With PET-OMAD-S (machine-learned potential), we obtain for CaSrBa2S4 (space group P2/m) (+0.75% uniaxial strain along [100]) a volume per atom of 28 A^3/atom.

Calculations on NbIr2Pt (space group P4/mmm) with HISS yield a volume per atom of 15 A^3/atom.

Calculations on LiInC (space group F-43m) with DFT (r2SCAN) yield a volume per atom of 13 A^3/atom.

Calculations on Ga2ZnPt3 (space group P4/mmm) with DFT (PBEsol) yield a volume per atom of 14 A^3/atom.

With DFT (r2SCAN), we obtain for CuBa4LiC2O10 (space group I-42m) (-0.75% uniaxial strain along [100]) a volume per atom of 14 A^3/atom.

Calculations on marcasite-type ruthenium dinitride (+4.5% uniaxial strain along [001]) with SCAN yield a volume per atom of 9 A^3/atom.

With r2SCAN+D3(BJ), we obtain for SrO (strontium monoxide) (space group P63/mmc) (started as wurtzite) a volume per atom of 20 A^3/atom. Experimentally, SrO (Fm-3m) has a volume of 17.19 Å³/atom (298 K, diffraction).

With DFT-LDA, we obtain for Al3TlInSb5 (space group Imm2) a volume per atom of 31 A^3/atom.

Calculations on Rh3Ag2Sb (space group P-3m1) with r2SCAN+SOC yield a volume per atom of 16 A^3/atom.

Calculations on As4Se3 (tetraarsenic triselenide) (space group R-3m) (at 3 GPa) with vdW-DF3-opt1 yield a volume per atom of 21 A^3/atom.

Calculations on Cs2AgBiCl6 double perovskite (space group Fm-3m) (-1.6% biaxial strain in the (001) plane) with r2SCAN+D3(BJ)-ATM yield a volume per atom of 31 A^3/atom. As measured, unstrained Cs2AgBiCl6 (Fm-3m) has a volume of 31.43 Å³/atom (293 K, diffraction).

With DFT (r2SCAN), we obtain for Rb2CsAt3 (space group P-3m1) a volume per atom of 57 A^3/atom.